* rock-salt PbTe (space group Fm-3m), -1% biaxial strain in the (001) plane: GFN1-xTB (tight binding) average volume per atom 29.5 Å³/atom [expt.: unstrained PbTe (Fm-3m): volume = 33.36 Å³/atom (120 K, diffraction)]